Simulation summary

Calculations on Au₃Ag₂In (P-6m2) (shear strain of +0.75% between the [11-20] and [0001] directions) with HSE06 yield a calculated E_gap of 0.00 eV.

Calculations on RhAu₂Zn₃ (P4/mmm) (in the RhNi₂Zn₃ lattice) with LDA yield a near-Fermi-level density of states (DOS, window half-width ≈ 0.2 eV) of 0.287 states/eV per atom.

Calculations on LaTaO4 (I41/amd) with vdW-DF-cx yield a lowest Γ-point phonon frequency excluding acoustic modes (imaginary reported as negative) of 56.68 cm⁻¹.

With PBEsol+D3(BJ), we obtain for SnAgSb (P4/nmm) a near-Fermi-level density of states (DOS, window half-width ≈ 0.2 eV) of 0.350 states/eV per atom.

Calculations on NbWVC₃ (Amm2) with PET-MAD-S 1.6 (machine-learned potential) yield a lowest Γ-point phonon frequency excluding acoustic modes (imaginary reported as negative) of 130.2 cm⁻¹.

Calculations on ordered Sc₃Al₀.₅Ga₀.₅Si₂ (C2/m) (+0.8% (001) biaxial strain) with PBEsol yield a calculated E_gap of 0.00 eV.

Calculations on CB₄Cl₆O (R3m) with rev-vdW-DF2 yield a volume of 21.0 Å^3/atom. Experimentally, it has a volume of 22.69 Å³/atom (292 K, diffraction).

With GLLB-SC, we obtain for Mg2ZnO3 (Immm) (+3.6% shear strain between [010] and [100]) a calculated Eg^dir of 5.765 eV.